LDA gives NiW in P4/mmm (remark: without LO-TO splitting) a maximum zone-center phonon frequency (no LO-TO splitting) of 230 cm^-1. PBEsol predicts that a 2D sheet of NiFePBr (+0.8% in-plane uniaxial strain perpendicular to the shortest lattice vector) (remark: doubtful) has an E_vac − E_F of 4.77 eV. PBE predicts that V₂Ru₃Sb₄ in P6₃/mmc has a cell volume per atom of 18.9 Å^3/atom. PBE predicts that PtCo2Ni in P4/mmm (on the lattice of FeCo2Ni) has a Drude plasma frequency for light polarized along c of 7.008 eV, a directionally averaged resistivity–mean free path product of 5.851 10⁻¹⁶ Ω m², an ab-plane ρ × λ of 6.053 10⁻¹⁶ Ω m² and a ρ × λ parallel to the c axis of 5.486 10⁻¹⁶ Ω m². PBE predicts that a 2D sheet of NbOBrI (remark: doubtful) has a mean NN distance of 2.282 angstrom, a shortest center-to-vertex distance in the O coordination polyhedron of 1.816 angstrom and a distance from O to its farthest first-shell neighbor of 2.118 angstrom. LAK gives Sn₃SSe₅ in R3 a directionally averaged hole effective mass (harmonic mean) of 0.627 m0. PET-OMAD-S (machine-learned potential) predicts that rocksalt zirconium mononitride (+2.25% [001] uniaxial strain) has an E_strained − E_unstrained of 8.396 meV/atom and a σ (uniaxial, tension positive) of 9.745 GPa. LDA predicts that zincblende aluminum nitride has a cell volume per atom of 10.3 Å^3/atom. As measured, AlN (P63mc) has a volume of 10.43 Å³/atom (diffraction). r2SCAN predicts that HfMoN₂ in P-3m1 (+2.25% [1-100] uniaxial strain) (remark: doubtful) has a mean Fermi velocity ⟨v_F⟩ of 3.395 10⁵ m/s. LDA gives Ta₃VO₁₀ in Pm a shortest center-to-vertex distance in the Ta coordination polyhedron of 1.865 angstrom and a distance from Ta to its farthest first-shell neighbor of 2.222 angstrom. GFN1-xTB (tight binding) gives Mo4SSe7 in Pm (+2% uniaxial strain along [100]) (remark: doubtful: it relaxed to a cell whose proportions differ from the given one's by over 8%) an effective mass of electrons of 0.98 m0. PBEsol gives CuGaOSe in R3m (under 6 GPa pressure) a cell length a of 3.473 angstrom, a cell parameter along the c axis of 17.43 angstrom, a ρ_calc of 6.245 g/cm^3, a mean NN distance of 2.088 angstrom, a shortest center-to-vertex distance in the Cu coordination polyhedron of 2.026 angstrom and a distance from Cu to its farthest first-shell neighbor of 2.267 angstrom. MACE-MPA-0 (machine-learned potential) gives wurtzite cadmium selenide in P6₃mc a C44 of 11.23 GPa. In the lab, it shows a C44 of 13.17 GPa (hexagonal, single crystal, constant electric field). PBEsol predicts that PbAl2ZrO6 in P4/mmm has an effective mass of electrons of 0.68 m0. PBE predicts that In2PAs in P-4m2 (+3% uniaxial strain along [100]) has a cell volume per atom of 28.2 Å^3/atom. r2SCAN gives cubic perovskite calcium hafnate in Pm-3m a ρ_calc of 6.572 g/cm^3 and a cell length a of 4.069 angstrom. PBE gives YFeCu in Imma (-2% biaxial strain parallel to (001)) a DOS within ~0.2 eV of E_F of 1.025 states/eV per atom, a degree of spin polarisation around E_F of -51.06 %, a largest on-site spin moment of 1.667 Bohr magnetons, an E_strained − E_unstrained of 4.849 meV/atom and a mean in-plane stress σ_∥ (positive = tensile) of -2.658 GPa. PET-OMat-S+D3(BJ) (machine-learned potential) predicts that YScGaN3 in Imm2 has a cell volume per atom of 11.9 Å^3/atom. PET-OMAD-S (machine-learned potential) predicts that Pb₃CdSSe₃ in R3m (-2% biaxial strain parallel to (0001)) has a cell volume per atom of 25.7 Å^3/atom. PBE predicts that Ca₂TiSnO₆ in P4/mmm has a calculated energy gap of 1.80 eV. optB88-vdW gives TaNbS₅ in Amm2 an enthalpy of formation of -0.84 eV atom⁻¹. PET-OMat-S (machine-learned potential) gives La₃Ti₃Al₂C₂ in P4mm a frequency of the lowest Γ-point optical mode (negative values denote imaginary frequencies) of -39.16 cm^-1. r2SCAN predicts that Hf2ZrWC4 in C2/m (-1% biaxial strain in the (100) plane) has a cell length a of 10.79 angstrom, a unit-cell edge length b of 3.197 angstrom, a cell parameter along the c axis of 5.534 angstrom, a ρ_calc of 12.01 g/cm^3, a mean NN distance of 2.242 angstrom and a shortest center-to-vertex distance in the Zr coordination polyhedron of 2.292 angstrom. PBEsol gives Zn₃SeTe₂ in P-3m1 (remark: doubtful) a DOS within ~0.2 eV of E_F of 0.404 states/eV per atom. PBE predicts that HfVO4 in I-4m2 has an enthalpy of formation of -2.89 eV atom⁻¹. PBEsol+D3(BJ)-ATM gives cubic perovskite yttrium orthoaluminate in Pm-3m a directionally averaged hole effective mass (harmonic mean) of 0.722 m0, a G_Hill of 153.9 GPa, an aggregate Young's modulus Y (VRH) of 374.9 GPa, an energy relative to the R-3c phase of 100.1 meV/atom and a polycrystalline Poisson's ratio ν (Hill average) of 0.218. RPBE predicts that Mn₃O₂F₄ in Pmn2₁ (remark: doubtful: it includes the strain energy of another functional's geometry) has an enthalpy of formation of -2.18 eV atom⁻¹. GW (G0W0 from PBE) gives rocksalt magnesium sulphide in Fm-3m (+3% biaxial strain parallel to (001)) a calculated energy gap of 3.91 eV. EAM (force field) predicts that AgAu2 in Cmcm (+1% biaxial strain in the (001) plane, other dimensions held) has an E_strained − E_unstrained of 3.063 meV/atom and a mean in-plane stress σ_∥ (positive = tensile) of 2.834 GPa. PBEsol gives ordered Cd₀.₂₅Zn₀.₇₅O in P1 (P1-type order, 42% pairs of dissimilar atoms) an enthalpy of formation of -1.34 eV atom⁻¹. PBEsol predicts that HfTiGe2Si2 in F222 (-1.2% biaxial strain in the (001) plane) has a DOS within ~0.2 eV of E_F of 0.346 states/eV per atom, an E_strained − E_unstrained of 4.087 meV/atom and a mean in-plane stress σ_∥ (positive = tensile) of -3.702 GPa. PBEsol predicts that VSSe in P63mc (on the lattice of MoSSe) has a magnetization M of 0.26 μB/atom.